## WMoS3Se (space group Cm), 2D slab, 3L
PBE0@PBE results
theoretical bandgap: 1.86 eV

## α-cristobalite germanium dioxide(001) surface (space group P41212), 5.5 Å thick film
DFT-PBE results
theoretical bandgap: 2.00 eV
measured: bulk GeO2 (rutile, P42/mnm): band gap = 4.68 eV (10 K, optical absorption)